Computed values

crystal & symmetry & case & functional & remark & V/N [Å³ per atom] & expt. \\
\hline
Zn10AuNi & Imm2 & - & r²SCAN & - & 13.8 & - \\
Co2IrNb & Amm2 & +2% uniaxial deformation along [010] & SevenNet-0 (machine-learned potential) & - & 13.3 & - \\
Ni8Si & I4/mmm & - & MACE-MPA-0 (machine-learned potential) & - & 10.8 & - \\
Sn2Fe & Fddd & - & HSE06 & - & 20.3 & Sn2Fe (I4/mcm): volume 18.92 Å³/atom (295 K, diffraction) \\
Cd4ZnS4Se & P1 & -1.5% uniaxial deformation along [010] & r²SCAN & - & 24.7 & - \\
ZnMnF4 & P-1 & - & r²SCAN & not the ground state & 12.1 & - \\
BiIn5Pd2Ni2 & P3m1 & - & SevenNet-l3i5 (machine-learned potential) & - & 20.4 & - \\
Fe2CuSi & Fm-3m & - & LDA & - & 10.4 & - \\
tetragonal WSrO4 & - & +1.5% uniaxial deformation along [110] & optB88-vdW & - & 15.0 & - \\
AlNiTa6 & Pm-3 & - & r²SCAN+rVV10 & - & 16.6 & - \\
Bi2MnSr3O9 & P-3m1 & - & HSEsol & - & 13.6 & - \\
YCuP2Te6 & P-31c & - & rev-vdW-DF2 & - & 30.0 & - \\